First-principles data

When ordered HfSn0.5Si0.5O4 (space group P2/m) is calculated with DFT (PBEsol), the atomic volume is 11.2 Å^3/atom.
When Pb5TaSb3O15 (space group P3m1) is calculated with DFT (PBEsol), the atomic volume is 13.4 Å^3/atom.
We ran PET-OMat-S (machine-learned potential) on Chevrel-phase UMo6S8 (+3% equibiaxial strain in (10-10)) and found that its atomic volume is 18.7 Å^3/atom.
When NaZr3O6 (space group Cm) is calculated with SevenNet-l3i5 (machine-learned potential), the atomic volume is 13.4 Å^3/atom.
When C18H10Cl2N2O4 (space group P21/c) is calculated with rVV10 (remark: doubtful: the cell isn't fully relaxed), the atomic volume is 10.1 Å^3/atom. In the lab, it shows a volume of 10.73 Å³/atom (300 K, diffraction).
We ran PET-OMat-S (machine-learned potential) on MgV2O4 (space group Cmcm) and found that its atomic volume is 10.2 Å^3/atom. In experiments on MgV2O4 (Fd-3m), the volume is 10.66 Å³/atom (diffraction).
When β-cristobalite silicon(IV) oxide (space group I-42d) (+1.2% equibiaxial strain in (100)) is calculated with non-SCC DFTB (tight binding), the atomic volume is 14.5 Å^3/atom. In the lab, unstrained SiO2 (P3221) shows a volume of 12.58 Å³/atom (298 K, diffraction).
When La2Fe2CoPtB4 (space group C222) (uniaxial strain ε = -0.75% along [001]) is calculated with PET-MAD-S 1.6 (machine-learned potential), the atomic volume is 14.0 Å^3/atom.